DFT (r2SCAN) predicts that SrMoF6 (P312) (remark: without LO-TO splitting) has a top optical phonon of 615 cm-1.

r²SCAN+D4 gives GaAlO2 (R-3m) (+2.4% uniaxial strain along [1-100]) a calculated band gap of 0.00 eV.

SevenNet-l3i5+D3(BJ) (machine-learned potential) gives 1T-PtS2 (P-3m1) (+3% biaxial strain in the (10-10) plane, other dimensions held) a lowest optical phonon at the zone centre (negative if imaginary) of 229.5 cm⁻¹.

optPBE-vdW predicts that MgVGe (P4/nmm) has a density of states within about 0.2 eV of the Fermi level of 0.570 states/eV per atom.

hybrid DFT (HSE06) predicts that Mn5HgS2Te4 (P3m1) (remark: not the ground state) has a volume of 29.7 Å³/atom.

rVV10 predicts that CH4 (methane) (I-43m) (remark: without LO-TO splitting) has a top optical phonon of 3066 cm-1.

DFT (r2SCAN) predicts that Ni2CuIn (P4/mmm) has a resistivity times mean free path, ρλ (along c) of 10.51 10⁻¹⁶ Ω m² and an energy relative to the I4/mmm structure of 11.11 meV/atom.

hybrid DFT (HSE06) gives PtNi2Si4 (R-3m) (under 6 GPa) a density of states within about 0.2 eV of the Fermi level of 0.205 states/eV per atom.

MACE-MPA-0 (machine-learned potential) gives Ta2Ti3Mn (R-3m) an energy of formation of -0.03 eV/atom.

hybrid DFT (HSE06) gives Ba4Zn2BiAsSb2 (Pm) an energy of formation of -0.95 eV/atom.

PET-OMAD-S (machine-learned potential) gives Y2NBi (P4/nmm) ((110) biaxial strain, ε = -2%) an energy relative to the unstrained cell of 11.16 meV/atom and a mean in-plane stress, positive in tension of -4.028 GPa.

DFT (PBEsol) gives TaNiGa (F-43m) ((001) biaxial strain, ε = -2%) (remark: doubtful: the gap is so narrow that the bands may be crossed or inverted) a calculated smallest direct gap of 0.093 eV.

DFT (r2SCAN) predicts that CuAuSb4 (Fdd2) has a mean distance from Au to its 6 nearest neighbours of 2.775 Å.

MACE-MPA-0+D3(BJ) (machine-learned potential) gives Te4O4SeS3 (Cm) a shear modulus (Hill average) of 15.85 GPa, a Young's modulus (Hill average) of 40.71 GPa, a highest zone-centre vibration of the computed cell of 546.3 cm⁻¹, an energy of mixing from TeOSe and TeOS in the P21/m structure of -4.257 meV/atom and a Poisson's ratio (Hill average) of 0.285.

DFT (PBEsol) predicts that BaBi2Al2O7 (R32) ((0001) biaxial strain, ε = -0.75%) has an energy relative to the unstrained cell of 0.832 meV/atom and a mean in-plane stress, positive in tension of -1.017 GPa.

HISS predicts that Au2Al (Fm-3m) has a volume of 18.4 Å³/atom.

hybrid DFT (HSE06) gives LiHfRhSi (F-43m) a calculated band gap of 2.25 eV.

rVV10 predicts that HfZrPtS6 (P3m1) has a lattice constant a of 3.657 Å, a lattice constant c of 16.86 Å, a density of 5.591 g/cm³ and a mean distance to the nearest neighbour of 2.529 Å.

PET-OMat-S (machine-learned potential) predicts that L10 iron platinum (+1% [100] uniaxial strain) has a lowest optical phonon at the zone centre (negative if imaginary) of 154.4 cm⁻¹.

DFT (PBEsol) predicts that Si2O3 (P21/c) has a volume of 11.5 Å³/atom.

DFT (PBEsol) predicts that Al3AsSb2 (I-4m2) (+1.5% [001] uniaxial strain) has a calculated band gap of 0.84 eV.

DFT (PBEsol) predicts that RbAg3TeSe (P3m1) has an elastic Debye temperature of 128.0 K.

MACE-MPA-0 (machine-learned potential) predicts that SrRuTeO6 (P312) (under 20 GPa) has a lowest optical phonon at the zone centre (negative if imaginary) of 65.61 cm⁻¹.

DFT (r2SCAN) gives titanium(IV) oxide-B (+1.5% [001] uniaxial strain) (remark: without LO-TO splitting) a top optical phonon of 840 cm-1. Experimentally, TiO2 (C2/m) has a highest zone-centre phonon of 857 cm⁻¹ (nanostructure, Raman spectroscopy).

DFT (r2SCAN) gives rhombohedral nickel(III) fluoride (R-3c) a density of 4.510 g/cm³, a mean distance to the nearest neighbour of 1.858 Å, a lattice constant a of 4.787 Å, a lattice constant c of 12.88 Å and a mean distance from the Ni site to its 6 nearest neighbours of 1.858 Å.

DFT (PBEsol) gives ZrVNi2Ge4 (P4mm) (at the lattice parameters of ZrTiNi2Ge4) a density of states within about 0.2 eV of the Fermi level of 0.748 states/eV per atom, a spin polarisation near the Fermi level of -9.06 % and a largest spin moment on one atom of 0.461 μB.

AM05 predicts that Lu2Se3 (R-3c) has a calculated band gap of 1.86 eV.

hybrid DFT (HSE06) gives NaInTiF6 (P312) an elastic Debye temperature of 196.2 K.

r²SCAN+D3(BJ) gives Au2Ga2S3Se (R3m) a density of states within about 0.2 eV of the Fermi level of 0.285 states/eV per atom.

r²SCAN+SOC predicts that AuNCO (R-3) (under 4 GPa) has a volume of 15.6 Å³/atom.

HSE12s gives Co2CuAl3 (Cmmm) a lowest optical phonon at the zone centre (negative if imaginary) of 89.93 cm⁻¹.

DFT (PBEsol) predicts that Cu2ZnZrSe4 (I-42m) (+3% shear, axes [001] and [100]) (remark: without LO-TO splitting) has a top optical phonon of 262 cm-1.